Simulation summary

FeC₂N₂S₂ in C2/m, No. 12, +1.5% uniaxial strain along [100] | HSE06 (remark: not the ground state) | largest spin moment on one atom 3.481 μB; vs experimental value: unstrained FeC2N2S2 (C2/m): ordered moment = 4.95 μB (for Fe, 10 K, neutron powder diffraction)
Cs2VMnF6 in Fm-3m, on the lattice of Rb2VMnF6 | r2SCAN | largest spin moment on one atom 4.409 μB
FeKO₆Cl in P312, No. 149 | PBEsol+U+SOC (remark: doubtful: the run may have ended in a false, metastable or unconverged electronic or spin state) | largest spin moment on one atom 2.216 μB | largest orbital moment on one atom, in size 0.655 μB
NiBa₂TeO₆ in Fm3̄m, No. 225 | HSEsol (remark: not the ground state) | largest spin moment on one atom 1.769 μB
TbSBr in P4/nmm, No. 129 | WC | largest spin moment on one atom 5.829 μB
PrTeF in P4/nmm | PBEsol | largest spin moment on one atom 1.993 μB
copper metavanadate in P1̄, No. 2 | r2SCAN | largest spin moment on one atom 0.662 μB; vs experimental value: ordered moment = 0.72 μB (for Cu, assuming one of two possible magnetic structures, extrapolated to 0 K, by neutron diffraction, on a powder)
orthorhombic copper germanate in Pmma, No. 51, -0.5% biaxial strain in the (001) plane | r²SCAN+D3(BJ) (remark: not the ground state) | largest spin moment on one atom 0.712 μB | energy relative to the unstrained cell 0.347 meV/atom | mean in-plane stress, positive in tension -0.951 GPa
Sr2K2NiO2S2 in I4/mmm | HSE06 | largest spin moment on one atom 1.750 μB
nickel orthosilicate spinel, +0.8% biaxial strain in the (110) plane | r2SCAN | largest spin moment on one atom 1.684 μB | energy relative to the unstrained cell 1.440 meV/atom | mean in-plane stress, positive in tension 3.076 GPa; vs experimental value: unstrained Ni2SiO4 (Pnma): ordered moment = 2.03 μB (for Ni, 2 K, neutron powder diffraction)
ErBa₂PO₆ in Fm3̄m, No. 225 | HSE06 | largest spin moment on one atom 2.939 μB
CoCa₂O₃ in Immm, No. 71 | r2SCAN | largest spin moment on one atom 0.924 μB
cobalt metaphosphate in P3̄1m, No. 162 | TPSSh (remark: not the ground state) | largest spin moment on one atom 2.727 μB
AgTiF₆ in P1̄, No. 2, +1.5% biaxial strain in the (001) plane, other dimensions held | PBEsol | largest spin moment on one atom 0.594 μB | energy relative to the unstrained cell 0.458 meV/atom | mean in-plane stress, positive in tension 0.340 GPa
VH₄O₂BrCl in Cm, No. 8 | RS-DDH (remark: not the ground state) | largest spin moment on one atom 2.676 μB
Mn₃Al₂Nb in P4/mmm, No. 123 | LDA (VWN) (remark: doubtful: the result may owe much to the strain of another method's geometry) | largest spin moment on one atom 2.649 μB
CsNdS2 in R-3m | PBEsol+U | largest spin moment on one atom 2.964 μB
TiCrNaS₄ in Cm, No. 8 | TPSSh | largest spin moment on one atom 2.921 μB
Fe₃Se in Cmcm, No. 63 | HSEsol | largest spin moment on one atom 3.139 μB
CrWO₄ in Immm, No. 71 | r2SCAN | largest spin moment on one atom 2.501 μB
CuAcSeO₆ in P312, No. 149 | HSE06 (remark: doubtful: two programs disagree under PBEsol) | largest spin moment on one atom 1.086 μB
Cr₄MnCdSe₈ in F4̄3m, No. 216 | mBEEF | largest spin moment on one atom 4.398 μB
CoBaSO in P2₁/m, No. 11 | PBEsol+SOC | largest spin moment on one atom 2.013 μB | largest orbital moment on one atom, in size 0.188 μB; vs experimental value: CoBaSO (orthorhombic, BaZnSO type, Cmcm): ordered moment = 3.017 μB (single crystal, for Co, 100 K, neutron Laue diffraction refinement)
AgMnInTe3 in P1, +3% biaxial strain in the (100) plane | HSE06 | largest spin moment on one atom 4.476 μB
LiLu2RuO6 in P21/c | HISS (remark: doubtful: differences from other cells or methods may come from unequal k-meshes, smearings or other settings) | largest spin moment on one atom 1.945 μB
TiMnCu₂S₂Se₂ in Fmm2, No. 42 | MS0 (remark: not the ground state) | largest spin moment on one atom 4.385 μB
MoCs₂OBr₅ in I4mm, No. 107 | DD-PBE0 | largest spin moment on one atom 0.492 μB
VSnHf₂O₈ in Cmm2, No. 35 | HSE06 | largest spin moment on one atom 0.874 μB
NiCuO₂ in C2/m, No. 12, +1% biaxial strain in the (001) plane | r2SCAN (remark: doubtful) | largest spin moment on one atom 1.562 μB | energy relative to the unstrained cell 1.736 meV/atom | mean in-plane stress, positive in tension 2.890 GPa
RuNaF₆ in R3̄, No. 148, +0.5% biaxial strain in the (0001) plane | r²SCANh | largest spin moment on one atom 2.250 μB
rhombohedral iron(III) fluoride in R3̄c, No. 167 | LAK (remark: not the ground state) | largest spin moment on one atom 4.370 μB; vs experimental value: ordered moment = 4.45 μB (rhombohedral, for Fe, neutron diffraction)
Cr₂MnTe₄ in P1̄, No. 2 | HSE06 | largest spin moment on one atom 4.571 μB